DFT results

Measurements on Na2UO4 (Pccn) find a volume of 14.49 Å³/atom (diffraction). Na2UO4 (sodium monouranate) (I4/mmm, No. 139) was studied in MACE-MPA-0 (machine-learned potential), where its atomic volume equals 16.3 A^3/atom. Ge2 Si2 Ti1 W1 (F222, No. 22) was studied in DFT (PBEsol), where its enthalpy of formation equals -0.36 eV/atom. Within r2SCAN+D3(BJ), Ti2MoS4Se2 (P-6m2) (on the lattice of W2MoS4Se2) (remark: without LO-TO splitting) is found to have a highest optical phonon frequency at Γ of 442 cm^-1. TiPtS2Se2 (P3m1) (-2% uniaxial strain along [1-100]) was studied in r2SCAN+D3(BJ) (remark: without LO-TO splitting), where its highest optical phonon frequency at Γ equals 354 cm^-1. Au2 Br4 Cs1 Rb5 (C2/m, No. 12) ((001) in-plane biaxial strain of -1%) was studied in DFT (r2SCAN), where its cell length a equals 8.474 angstrom, its cell length b equals 14.76 angstrom, its unit-cell parameter c equals 8.639 angstrom, its crystallographic density Dx equals 4.139 g/cc, its ⟨dNN⟩ equals 3.437 angstrom and its minimum first-shell coordination distance d_min of Rb equals 3.414 angstrom. Within r2SCANh+SOC, Cd2 Hg1 Se2 Te1 (Cm, No. 8) is found to have an atomic volume of 30.7 A^3/atom. Ir4CuAl3 (P4/mmm) was studied in DFT (r2SCAN), where its bulk resistivity at room temperature equals 7.1 micro-ohm cm. Al1 Au1 Ta1 (P63/mmc, No. 194) was studied in DFT (PBEsol), where its frequency of the lowest Γ-point optical mode (negative values denote imaginary frequencies) equals 64.33 cm^-1. Ge4 Nb1 Ti4 Zr3 (Amm2, No. 38) was studied in HISS, where its computed bandgap equals 0.00 eV. Ba1 Cu2 O2 (I41/amd, No. 141) (shear strain of +6.75% between the [001] and [100] directions) was studied in r2SCAN+D3(BJ), where its static dielectric constant κ equals 14.4. Within hybrid DFT (HSE06), ordered ZnS0.5Se0.5 (P-4m2, No. 115) ((001) in-plane biaxial strain of +1.6%) is found to have a computed bandgap of 2.76 eV. Within DFT (PBEsol), B1 P1 Si2 (I-42d, No. 122) (uniaxially strained by +1.2% along [100]) is found to have an atomic volume of 15.2 A^3/atom. Within DFT (r2SCAN), Ba2 Bi2 O5 (Ima2, No. 46) is found to have an enthalpy of formation of -1.99 eV/atom. In1 N1 Pb1 (P4/nmm, No. 129) was studied in hybrid DFT (HSE06), where its electronic density of states near the Fermi level (within about 0.2 eV) equals 0.213 states/eV per atom. In1 Zr3 (Pmmm, No. 47) was studied in WC, where its frequency of the lowest Γ-point optical mode (negative values denote imaginary frequencies) equals 109.9 cm^-1. O8 P2 Sn1 Sr1 (C2/m, No. 12) was studied in DFT (r2SCAN), where its computed smallest direct gap equals 4.784 eV.